DFT results

PBE+U predicts that strontium cerium oxide (SrCeO3) [P3m1] has a bulk modulus B of 103 GPa. Experiment gives SrCeO3 (orthorhombic perovskite (Pbnm), Pnma) a bulk modulus of 110.1 GPa (powder, equation of state). DFT (PBE) predicts that zinc blende InBi (-1.6% (110) biaxial strain) has a D_calc of 6.797 g/cm3, a mean distance to the closest neighbouring atom of 2.945 angstrom, a distance from indium to the closest atom in its first coordination shell of 2.945 angstrom, a distance from indium to the furthest atom in its first coordination sphere of 2.959 angstrom and an out-of-plane strain ε⊥ for the (110) orientation of 1.464 %. DFT-LDA predicts that Zr2SSe3 [P3m1] has an enthalpy of formation of -1.43 eV per atom. DFT (PBEsol) gives rock-salt SnTe [Fm-3m] a melting temperature Tm of 959.5 K. In the lab, it shows a melting point of 804 °C (rock salt). vdW-DF-C09 gives iridium vanadium niobium oxide (IrV2NbO8) [C2/m] an enthalpy of formation of -2.41 eV per atom. EAM (force field) predicts that TaWCo6 [P-6m2] (-2% uniaxial strain along [0001]) has a volume per atom of 12.1 Å³/atom. SevenNet-0 (machine-learned potential) predicts that GaAlNSb [P3m1] (remark: doubtful: it relaxed to a cell whose proportions differ from the given one's by over 8%) has a volume per atom of 17.9 Å³/atom. WC gives lead hafnium oxide (PbHfO3) [R3m] a calculated direct band gap of 2.792 eV. Experimentally, PbHfO3 (perovskite, Pbam) has a band gap of 3.4 eV (optical measurement). DFT (PBEsol) gives CoNi4Si10 [Immm] (+2.4% biaxial strain in the (001) plane) (remark: doubtful) an energy difference ΔE with respect to the unstrained lattice of 12.63 meV atom⁻¹. DFT (PBE) gives B2 WMo [Pm-3m] a N(E) within ~0.2 eV of EF of 0.542 states/eV per atom and a ΔE relative to Cmmm of -9.43 meV atom⁻¹. r2SCAN meta-GGA predicts that Li4SbTaO6 [C2] (remark: doubtful: it includes the strain energy of another functional's geometry) has an enthalpy of formation of -2.27 eV per atom. DFT (PBE) predicts that NbZrSi2O8 [I-4m2] (+3.6% [001] uniaxial strain) has a N(E) within ~0.4 eV of EF of 0.285 states/eV per atom.